First-principles data

Within r2SCAN, a neutral Nb-on-Ti antisite in TiNbMoGa in P4mm (32-atom cell) is found to have a density of states within about 0.4 eV of the Fermi level of 0.480 states/eV per atom.
Within r²SCAN+SOC, orthorhombic Mo2Si3Ti3 in Amm2 is found to have a density of states within about 0.4 eV of the Fermi level of 0.687 states/eV per atom.
Within HISS+SOC, a (100)-oriented tetragonal Ge2La2Sc surface in P4/mbm (7.5 Å thin film) is found to have a work function of 2.5 eV.
A neutral Cu antisite on the La site (Cu(La)) in tetragonal BaCu4FeLa4O13 in P4/m (supercell of 46 atoms) was studied in PBEsol (remark: doubtful), where its net spin moment of the cell equals 6.819 μB.
a (10-10)-oriented 4H-carborundum surface (5.3 Å layer with hydrogen surface passivation) was studied in PBEsol, where its electron affinity equals 2.0 eV.
a (001)-oriented tetragonal Nb2Ti surface in I4/mmm (9.6 Å thin film) was studied in PBEsol, where its surface energy equals 2.6 J/m².
Within HSE06, the (0001) surface of Pt3Te8 in R-3 (10.8 Å film) (remark: doubtful: it includes the strain energy of another functional's geometry) is found to have a surface energy of 0.3 J/m².
Within r2SCAN, a neutral Ge monovacancy (V(Ge)) in trigonal Co3Fe2Ge in P-3m1 (supercell of 36 atoms) is found to have a largest spin moment on one atom of 3.078 μB.
Ir substituting for V in LaVO4 in P21/c (1 in 4) was studied in r²SCAN+rVV10 (remark: doubtful), where its theoretical widest gap near the Fermi level equals 1.478 eV. Measurements on LaVO4 (P21/c) find an optical gap of 3.4 eV (roughly, from a Tauc plot that assumes an indirect gap, at room temperature, by diffuse reflectance, on a polycrystal).
A neutral Te antisite on the Sb site (Te(Sb)) (site 2 of 5) in triclinic Sb5ScSe3Te6 in P1 (30-atom simulation cell, with respect to the elemental phases) was studied in HSE06+D3(BJ) (remark: doubtful: it includes the strain energy of another functional's geometry), where its defect formation energy equals 1.1 eV.
The (10-11) surface of BaGa2Ge2 in P-3m1 (13.4 Å film) was studied in EV93, where its density of states within about 0.2 eV of the Fermi level equals 0.110 states/eV per atom.
Within HSE06, Ga substituting for Zn (site 1 of 2) in MgHgZn2Te4 in I-4 (1 in 8) (remark: doubtful) is found to have a net spin moment of the cell of 0.250 μB and a largest spin moment on one atom of 0.060 μB.
Within r2SCAN, the (11-20) surface of Ca2AsI in R-3m (8.7 Å film) is found to have an electron affinity of 2.2 eV.
Within HSE12s, a (110)-oriented orthorhombic PtRhW surface in Imm2 (8.9 Å thin film) is found to have a density of states within about 0.2 eV of the Fermi level of 0.637 states/eV per atom.
Al substituting for Ga in YCoGa in P31m (1 in 9) was studied in BEEF-vdW (remark: doubtful: the cells may differ in a second way, such as a distortion that only some of them made, so their differences needn't come from the stated change), where its density of states within about 0.4 eV of the Fermi level equals 0.803 states/eV per atom.
trigonal Ag3C6CdN6Rb in P312 was studied in HSE06, where its theoretical widest gap near the Fermi level equals 3.735 eV and its theoretical gap between filled and empty levels equals 3.735 eV.
cubic AlCoTiV in F-43m was studied in r2SCAN (remark: doubtful), where its mean electron mass equals 2.28 electron masses.
Within PET-MAD-S 1.6 (machine-learned potential), a (111)-oriented cubic Ge3U surface in Pm-3m (7.2 Å thin film) is found to have a surface energy of 1.1 J/m².
Within AM05, a Rh-for-Si substitution (Rh(Si)) (4-fold site) in cubic trisilicon tetranitride (4.17% Rh-doped) is found to have a net spin moment of the cell of 1 μB and a largest spin moment on one atom of 0.391 μB.
a (001)-oriented orthorhombic Al8Ir2V surface in Immm (11.1 Å thin film) was studied in r²SCAN+SOC, where its work function equals 4.7 eV.
Within r²SCAN+D3(BJ), tetragonal Nb14PtV in P4/mmm is found to have a density of states within about 0.4 eV of the Fermi level of 1.018 states/eV per atom.
monoclinic Ag2Pt3 in C2/m was studied in PBEsol, where its volume equals 15 Å³ per atom.
Within LDA, the (100) surface of CaMgZn2Al in I-4m2 (10.5 Å film) is found to have a density of states within about 0.2 eV of the Fermi level of 0.563 states/eV per atom.
A Bi-for-P substitution (Bi(P)) in cubic K2PRb in Fm-3m (site fraction 1/8) was studied in r2SCAN, where its lattice constant a equals 8.080 Å, its mean distance from the doped site to its 8 nearest neighbours equals 3.632 Å and its change in volume per atom equals 3.596 %.